DFT results

Hf2Ti2MoIr3 (I-4m2), under biaxial strain of -0.5% in the (001) plane by DFT (PBEsol) => E_strained − E_unstrained 1.022 meV per atom, direction-averaged in-plane stress σip (positive for tension) -1.922 GPa
Li7Pt2 (P-31m) by BEEF-vdW => electronic density of states near the Fermi level (within about 0.2 eV) 0.437 states/eV per atom
MnVO4 (Pmc2_1) by HSE06 hybrid DFT => net magnetization 0.67 μ_B/atom
tantalum phosphide (I4_1md) by SCAN => R at 589 nm 47.88 %, index of refraction at 589 nm 4.186, k (589 nm) 2.287, index of refraction at 193 nm 2.688, k (193 nm) 2.597
C3H3BrN2O3 (P2_1/m) by r2SCAN+rVV10 => cell volume per atom 11.4 Å^3/atom
Ti2InAl (P4/mmm), +0.8% biaxial strain in the (100) plane by DFT (PBEsol) => electronic density of states near the Fermi level (within about 0.2 eV) 0.843 states/eV per atom, avg. Fermi velocity vF 3.084 10⁵ m/s, E_strained − E_unstrained 1.595 meV per atom, direction-averaged in-plane stress σip (positive for tension) 1.772 GPa
IrCu3Al3 (R3m) by HSE06 hybrid DFT => theoretical energy band gap 0.00 eV
Sr4Zr3O10 (I4/mmm) by HSE06 hybrid DFT => cell volume per atom 14.7 Å^3/atom
Sr2Se3 (P-1) by r2SCANh => cell volume per atom 30.1 Å^3/atom
Ba3SrV2O8 (Amm2) by r2SCAN meta-GGA => E_form -3.00 eV per atom
Al4Ge4Te3S (Pm), in the unit cell of Ga4Ge4Te3S by r2SCAN+D3(BJ) => mean nearest-neighbour distance 2.470 Å, average distance from the Al site to its 4 nearest neighbors 2.546 Å
GdAu2Ge2 (I4/mmm) by DFT (PBEsol) => net magnetization 1.38 μ_B/atom
Ta3Co (Cmcm), on the lattice of Ta3Rh by HSE06 hybrid DFT => electronic density of states near the Fermi level (within about 0.2 eV) 0.698 states/eV per atom, spin polarization around the Fermi energy 12.41 %, max. atomic spin moment ms 1.907 Bohr magnetons
silicon carbide (P-4m2) by PET-OMat-S (machine-learned potential) => cell volume per atom 10.8 Å^3/atom [measured: SiC (R3m): volume = 10.33 Å³/atom (diffraction)]
Rb2NaAuH6 (I4/mmm) by PET-MAD-S 1.6 (machine-learned potential) => E_form -0.13 eV per atom
C6H4ClNO2 (P1), at 2 gigapascals by HSE06+D3(BJ) => electron effective mass m* 2.49 m_0
Cd3Se2Te (P-3m1) by r2SCAN+rVV10 => cell volume per atom 24.4 Å^3/atom
Ca2VO4 (Pbam), ferromagnetic by r2SCAN meta-GGA => cell volume per atom 12.0 Å^3/atom
UIr2Si2 (I4/mmm) by MACE-MPA-0 (machine-learned potential) => cell volume per atom 16.5 Å^3/atom [measured: UIr2Si2 (P4/nmm): volume = 16.25 Å³/atom (diffraction)]
Zr5Au3 (P4/mmm) by MACE-MPA-0 (machine-learned potential) => K0 123 GPa
HfVS4 (P-3m1) by r2SCAN+D3(BJ)-ATM => net magnetization 0.17 μ_B/atom
Fe3GaN (Cmcm), under biaxial strain of +1.5% in the (001) plane by HSE06 hybrid DFT => theoretical energy band gap 0.00 eV
gallium ferrite (P6_3/mmc) by SCAN+rVV10 (remark: doubtful: it includes the strain energy of another functional's geometry) => E_form -1.84 eV per atom
ScB4N5 (Imm2) by HSE06 hybrid DFT => theoretical smallest direct gap 1.166 eV, median optical excitation energy 9.389 eV
indium monoselenide (P4_12_12) by HSE06 hybrid DFT => onset of the high-absorption region (α ≥ 10/μm) 2.478 eV, R at 589 nm 24.33 %, index of refraction at 589 nm 2.947, k (589 nm) 0.003, index of refraction at 193 nm 1.595, k (193 nm) 1.555
CaNbS3 (Pm-3m) by PET-MAD-S 1.6 (machine-learned potential) => cell volume per atom 22.4 Å^3/atom
BaMgZn2 (R3m), uniaxial strain ε = +1% along [0001] by HSE06 hybrid DFT => electronic density of states near the Fermi level (within about 0.2 eV) 0.569 states/eV per atom, avg. Fermi velocity vF 4.955 10⁵ m/s, E_strained − E_unstrained 0.332 meV per atom, tension-positive uniaxial stress 0.364 GPa
zirconium monotelluride (P6_3mc) by r2SCAN meta-GGA => ΔE (vs. I41md phase) 566.6 meV per atom
YMnFeSi2 (F222), at 6 GPa by DFT (PBEsol) => net magnetization 0.50 μ_B/atom
Pb2Hg6Se4Te3S (Fmm2) by WC => theoretical energy band gap 0.34 eV
TiRuPtCu (Pmmm), at 6 GPa by HSE06 hybrid DFT => cell volume per atom 13.4 Å^3/atom
calcium manganite (Cmcm) by HSE06 hybrid DFT => max. atomic spin moment ms 2.768 Bohr magnetons [measured: CaMnO3 (Pnma): ordered moment = 2.6 μB (for Mn)]